DFT results

Within r²SCAN, In2CuSbSe2 [I-4m2] is found to have a volume of 28.0 A^3/atom. Within HSE06+D3, MgGeO3 [P21/m] (2 GPa) is found to have a volume of 11.6 A^3/atom. As measured, MgGeO3 (C2/c) at ambient pressure has a volume of 10.88 Å³/atom (293 K, diffraction). SnGe3P4 [C2/m] was studied in rev-vdW-DF2, where its volume equals 23.0 A^3/atom. Within MACE-MPA-0+D3(BJ) (machine-learned potential), ZrTe5 [Cmcm] ((001) plane strained biaxially by -1%) is found to have a volume of 32.2 A^3/atom. Within GGA-PBEsol, Ga4V5 [I4/mmm] ((001) plane strained biaxially by +1.5%) is found to have a volume of 14.1 A^3/atom. Zr2WS2Se4 [P3m1] was studied in rev-vdW-DF2, where its volume equals 23.1 A^3/atom. Ti3CoS6 [R3] (R3 order with 55% unlike pairs) was studied in PET-OMat-S (machine-learned potential), where its volume equals 17.5 A^3/atom. Within optPBE-vdW, YCa3 [Cmmm] is found to have a volume of 38.1 A^3/atom. Within r²SCAN, ordered Hg0.5Zn0.5Se0.25Te0.75 [P3m1] is found to have a volume of 30.6 A^3/atom. Within GGA-PBEsol, LaYFe2CSi2 [Cm] is found to have a volume of 16.0 A^3/atom. Within MACE-MPA-0+D3(BJ) (machine-learned potential), R-Nb2O5 [C2/m] ((010) plane strained biaxially by +1%) is found to have a volume of 14.7 A^3/atom. In experiments on unstrained Nb2O5 (C2/m), the volume is 14.64 Å³/atom (diffraction). Within PET-MAD-S 1.6 (machine-learned potential), ordered In0.8Ga0.2P0.8As0.2 [R3m] is found to have a volume of 25.1 A^3/atom. Within GGA-PBEsol, Sb2CrO2S3 [I4/mmm] (ferromagnetic) is found to have a volume of 15.6 A^3/atom. InAg2SbSe4 [Cccm] was studied in SevenNet-0 (machine-learned potential), where its volume equals 23.9 A^3/atom. MnPt2Ni3 [Pmmm] (at 4 GPa) was studied in GGA-PBEsol, where its volume equals 12.1 A^3/atom. MgBaO2 [P4/mmm] was studied in OFR2, where its volume equals 16.4 A^3/atom. Au6MnHf [C2/m] (+3.6% uniaxial strain parallel to [010]) was studied in r²SCAN, where its volume equals 17.6 A^3/atom. Ag2SbGaTe4 [C2] was studied in r²SCAN, where its volume equals 34.0 A^3/atom. Within PET-OMat-S (machine-learned potential), LaBiS [P4/nmm] (-2.4% biaxial strain in the (001) plane) is found to have a volume of 27.1 A^3/atom. Within r²SCAN, Al2Ir3Ta [P4/mmm] (20 GPa) is found to have a volume of 13.3 A^3/atom. Ta3NbFe4Co4Ga4 [P-43m] (at 6 GPa) was studied in GGA-PBEsol, where its volume equals 12.3 A^3/atom. ScNb4Fe5 [P4/mmm] (+2.4% uniaxial strain along [100]) was studied in SevenNet-l3i5 (machine-learned potential), where its volume equals 14.7 A^3/atom. Pd3Si4 [C2/m] ((001) plane strained biaxially by -1%) was studied in GGA-PBEsol, where its volume equals 15.3 A^3/atom. Within optB88-vdW, Ga2LaSi2 [P-3m1] is found to have a volume of 22.1 A^3/atom.